Computed values

AgHf2 in I4/mmm, no. 139 by AM05 -> volume 19.9 Å³/atom
CrFeGeSi in P21, no. 4 by MACE-MPA-0 (machine-learned potential) -> formation energy -0.19 eV/atom
ordered Sn0.5Si0.5O2 in P21, no. 4 by SCAN -> electron effective mass 0.53 m_e
O6PbRu2Sr in Fm-3m, no. 225 by MACE-MPA-0 (machine-learned potential) -> lowest optical phonon at the zone centre (negative if imaginary) -187.7 cm⁻¹
CaO6Sn2Sr in P4/mmm, no. 123 by PBE -> theoretical band gap 1.61 eV
24R-CSi, +1.2% uniaxial strain along [1-100] by PET-OMAD-S+D3(BJ) (machine-learned potential) -> energy relative to the unstrained cell 2.074 meV/atom, uniaxial stress, positive in tension 5.363 GPa
tetragonal perovskite BaO3Ti by PBEsol (remark: without LO-TO splitting) -> highest zone-center phonon 524 cm-1 [observed: highest zone-centre phonon = 520 cm⁻¹ (tetragonal perovskite, powder, 300 K, Raman spectroscopy)]
Nb2Zr7 in P-6m2, no. 187 by PET-MAD-S 1.6 (machine-learned potential) -> bulk modulus 97 GPa
SnGeO2, sheet by HSE06 -> theoretical band gap 3.80 eV
Al3As2P in P3m1, no. 156, +2.4% biaxial strain in the (0001) plane by PBEsol -> lowest optical phonon at the zone centre (negative if imaginary) 67.04 cm⁻¹, mean electronic relative permittivity 9.327
KSn2 in Fd-3m by SevenNet-0 (machine-learned potential) -> lowest optical phonon at the zone centre (negative if imaginary) -55.41 cm⁻¹
ordered Sn0.125Si0.875C in Pm, no. 6, +1.5% biaxial strain in the (001) plane by PBEsol -> theoretical smallest direct gap 1.628 eV